Calculated properties

At the DFT (PBEsol) level, MnNb6O4 in P4/mmm shows a G of 100 GPa and a Young's modulus of elasticity of 261 GPa.
According to r2SCAN meta-GGA, millerite (NiS) in R3m has a G of 64 GPa and a Young's modulus of elasticity of 151 GPa.
According to DFT (PBEsol), Ti5VCrBi in Pmm2 has a G of 37 GPa and a Young's modulus of elasticity of 101 GPa.
At the r2SCAN meta-GGA level, Li2Ti5Se8 in Cm shows a G of 39 GPa and a Young's modulus of elasticity of 96 GPa.
Measurements on Fe5Si3 (P63/mcm) find a Young's modulus of 225 GPa (polycrystal, 273 K, flexural resonance). According to DFT (PBEsol), Fe5Si3 in I4/mcm has a G of 106 GPa and a Young's modulus of elasticity of 271 GPa.
According to DFT-LDA, CoGa2 in P4/mmm has a G of 66 GPa and a Young's modulus of elasticity of 172 GPa.
According to r2SCAN meta-GGA, Cr2Mn2Ir3Pt in Pmm2 has a G of 100 GPa and a Young's modulus of elasticity of 258 GPa.
According to r2SCAN meta-GGA, Ti9N in C2/m has a G of 64 GPa and a Young's modulus of elasticity of 165 GPa.
At the r2SCAN+U level, Mg11Mn7V6O24 in P-4m2 shows a G of 102 GPa and a Young's modulus of elasticity of 256 GPa.
At the r2SCAN meta-GGA level, WMoCr2C4 in R-3m (nonmagnetic calculation) shows a G of 145 GPa and a Young's modulus of elasticity of 382 GPa.
According to r2SCAN meta-GGA, V5O6 in P-1 has a G of 83 GPa and a Young's modulus of elasticity of 215 GPa.
According to r2SCAN meta-GGA, MoPd5Te in P4/mmm has a G of 42 GPa and a Young's modulus of elasticity of 115 GPa.
At the r2SCAN meta-GGA level, RbTlFeCrVO5(PO4) in C2/m shows a G of 25 GPa and a Young's modulus of elasticity of 63 GPa.
According to r2SCAN+U, AgTiF6 in C2 has a G of 6 GPa and a Young's modulus of elasticity of 16 GPa.
At the r2SCAN+U level, Ti3V10O16 in R-3m shows a G of 75 GPa and a Young's modulus of elasticity of 196 GPa.
At the r2SCAN+U level, LiBa4MnWTeO12 in P3m1 shows a G of 56 GPa and a Young's modulus of elasticity of 142 GPa.
At the r2SCAN meta-GGA level, Cr2C in P-3m1 shows a G of 133 GPa and a Young's modulus of elasticity of 307 GPa.
At the r2SCAN meta-GGA level, MnRu2O6 in P42/mnm shows a G of 116 GPa and a Young's modulus of elasticity of 302 GPa.
As measured, Ta0.8W0.2 (alloy, Im-3m) has a Young's modulus of 269 GPa (polycrystal, powder metallurgy, read from smoothed curve). At the r2SCAN meta-GGA level, Ta4W in I4/m shows a G of 75 GPa and a Young's modulus of elasticity of 202 GPa.
At the DFT (PBEsol) level, NiAl2O4 in P4122 shows a G of 103 GPa and a Young's modulus of elasticity of 267 GPa.
According to r2SCAN+U, Ta2MoO6 in P-31m has a G of 93 GPa and a Young's modulus of elasticity of 241 GPa.
According to r2SCAN meta-GGA, CsMgAlF6 in Imma has a G of 43 GPa and a Young's modulus of elasticity of 106 GPa.
At the r2SCAN meta-GGA level, Mg7Zn2Fe21O39N in Cm shows a G of 73 GPa and a Young's modulus of elasticity of 192 GPa.
According to r2SCAN meta-GGA, Lu2Ta3ReRu8OsSn5 in I-4m2 has a G of 118 GPa and a Young's modulus of elasticity of 301 GPa.
According to r2SCAN+rVV10, FeAuF5 in C2/c has a G of 18 GPa and a Young's modulus of elasticity of 44 GPa.
According to r2SCAN+U, SrMnZr2O6 in R3 has a G of 74 GPa and a Young's modulus of elasticity of 192 GPa.
At the DFT (PBEsol) level, HfMoMn4 in F-43m shows a G of 87 GPa and a Young's modulus of elasticity of 235 GPa.
According to r2SCAN+rVV10, Pb7SnTe8 in Fm-3m has a G of 28 GPa and a Young's modulus of elasticity of 70 GPa.
According to r2SCAN+U, MgFeIn4O8 in P2221 has a G of 51 GPa and a Young's modulus of elasticity of 138 GPa.
According to r2SCAN meta-GGA, MnCo3NiAl4 in Cmmm has a G of 90 GPa and a Young's modulus of elasticity of 228 GPa.
According to DFT (PBEsol), Ni2AlSi in Fm-3m has a G of 62.4 GPa and a Young's modulus of elasticity of 169 GPa.
According to r2SCAN meta-GGA, K3CaY3Te7 in P3m1 has a G of 18 GPa and a Young's modulus of elasticity of 46 GPa.